DFT results

* Sc5Sn3 (P63/mcm): HSE06+D3 magnetic moment per atom 0.00 μB/atom
* CsTi3Bi5 (P6/mmm, #191): r2SCAN+rVV10 elastic tensor component C33 27.5 GPa, elastic tensor component C44 12.5 GPa, elastic tensor component C66 25.4 GPa
* Rh2Si (Pnma): optB86b-vdW cell length a 5.425 Å, cell length b 3.946 Å, c-axis length 7.417 Å; vs observed: a = 5.41, b = 3.93, c = 7.38 Å (X-ray diffraction, on the paper's own axes)
* L21 Ni2TiGa: optB86b-vdW magnetic moment per atom 0.00 μB/atom
* α-cesium chloride: DFT (LDA) elastic tensor component C33 44.4 GPa, elastic tensor component C44 13.8 GPa, elastic tensor component C66 13.8 GPa; vs observed: C44 = 8.04 GPa (CsCl type, single crystal, 298 K)
* rock-salt ytterbium arsenide: r2SCAN+D3 formation energy -1.44 eV atom⁻¹; vs observed: formation enthalpy = -61.8 kcal/mol (NaCl structure)
* Rb2CO3 (rubidium carbonate) (P21/c, #14): revTPSS cell length a 5.911 Å, cell length b 10.057 Å, c-axis length 7.694 Å, beta 96.18 deg
* RuGa2 (Fddd, #70): RPBE cell length a 4.822 Å, cell length b 8.336 Å, c-axis length 8.815 Å; vs observed: a = 8.19, c = 8.712 Å (orthorhombic TiSi2 type, ceramic, powder XRD, on the paper's own axes)
* chalcopyrite ZnGeP2 (I-42d): r2SCAN+D4 cell length a 5.427 Å, c-axis length 10.691 Å; vs observed: a = 5.463, c = 10.74 Å (chalcopyrite, 298 K)
* Rb3Ta2AsS11 (Cc, #9): r2SCAN+D3 average volume per atom 25.9 Å³/atom; vs observed: volume = 25.67 Å³/atom (100 K, diffraction)
* hafnium tin carbide MAX phase: PBE0 bulk modulus K 148 GPa; vs observed: bulk modulus = 169 GPa (MAX phase)
* pyrite-type osmium diselenide: hybrid DFT (HSE06) average volume per atom 17.5 Å³/atom; vs observed: volume = 17.52 Å³/atom (diffraction)
* cubic barium titanate (Pm-3m, #221): revTPSS elastic tensor component C33 312 GPa, elastic tensor component C44 127 GPa, elastic tensor component C66 127 GPa; vs observed: C44 = 108 GPa (cubic, single crystal, paraelectric phase)
* kamiokite (Fe2Mo3O8): r2SCAN+U spin moment per Fe atom 3.45 Bohr magnetons, spin moment per Mo atom 0.01 Bohr magnetons; vs observed: ordered moment = 4.61 μB (hexagonal polar, for Fe, 1.7 K, neutron powder diffraction)
* B2 HfCo (Pm-3m): DFT-PBEsol average volume per atom 15.0 Å³/atom; vs observed: volume = 15.84 Å³/atom (diffraction)
* Rb(H2SeO3)(HSeO3) (P212121, #19): r2SCAN+rVV10 binding energy per atom relative to free atoms 3.66 eV atom⁻¹
* rock-salt SrS (Fm-3m): PBE+D3 highest Γ phonon frequency (with NAC) 287 cm⁻¹, Γ-point LO phonon wavenumber 287 cm⁻¹; vs observed: zone-centre LO phonon = 284 cm⁻¹ (NaCl type)
* MoSi2-type OsAl2: DFT (r2SCAN) binding energy per atom relative to free atoms 5.73 eV atom⁻¹
* Na2SrGeS4 (R3c), on the r2SCAN structure: LC-ωPBE theoretical band gap 8.95 eV; vs observed: band gap = 3.8 eV (powder, optical absorption edge)
* hexagonal sodium antimonide (P63/mmc, #194): HSE06+D3 cell length a 5.178 Å, c-axis length 9.152 Å; vs observed: a = 5.366, c = 9.515 Å (hexagonal)
* PdGa (P213, #198): revTPSS sound velocity, longitudinal 4.95 km s⁻¹, shear wave velocity 2.49 km s⁻¹, Debye temp. 341 K
* delafossite palladium cobaltate (R-3m, #166): HSE06+D3 average volume per atom 9.9 Å³/atom
* LiN3 (lithium azide) (C2/m, #12): AM05 bulk modulus K 30 GPa; vs observed: bulk modulus = 19.1 GPa (equation of state)
* rutile ZnF2 (P42/mnm): revTPSS formation energy -2.21 eV atom⁻¹; vs observed: formation enthalpy = -764 kJ/mol, or -2.64 eV/atom (298 K, thermochemical tables)